According to DFT (LDA), BaSrMg4As4 (space group C2/m) has a volume of 24.8 Å³ per atom.
At the MACE-MPA-0 (machine-learned potential) level, Lu2O2Te (space group P-3m1) shows a volume of 17.7 Å³ per atom.
At the DFT (LDA) level, ScAgSeTe (space group R-3m) (under 0.5 GPa) shows a volume of 23.2 Å³ per atom.
According to r²SCAN+D3(BJ)-ATM, Sr4Zn2SbAsBi2 (space group Cm) has a volume of 31.9 Å³ per atom.
According to DFT-r2SCAN, TiW2CN2 (space group Amm2) has a volume of 10.1 Å³ per atom.
At the DFT-r2SCAN level, TaNO (space group C2/m) (-1.5% uniaxial strain along [001]) shows a volume of 13.4 Å³ per atom. Experimentally, unstrained TaNO (C2/m) has a volume of 13.51 Å³/atom (diffraction).
At the MACE-MPA-0 (machine-learned potential) level, RbAgH2I4 (space group I222) shows a volume of 36.3 Å³ per atom.
According to DFT-r2SCAN, PbCdSn2Se4 (space group P2/m) (-0.8% (001) biaxial strain) has a volume of 26.6 Å³ per atom.
According to DFT-PBEsol, PbBiVO5 (space group P-1) (under 7.5 GPa) has a volume of 13.5 Å³ per atom.
According to DFT-PBEsol, PrNiC2 (space group Amm2) has a volume of 12.5 Å³ per atom.
According to AM05, KB3S5 (space group P1) has a volume of 20.8 Å³ per atom.
According to optB86b-vdW, MgRhCuIn (space group Pmmm) has a volume of 15.8 Å³ per atom.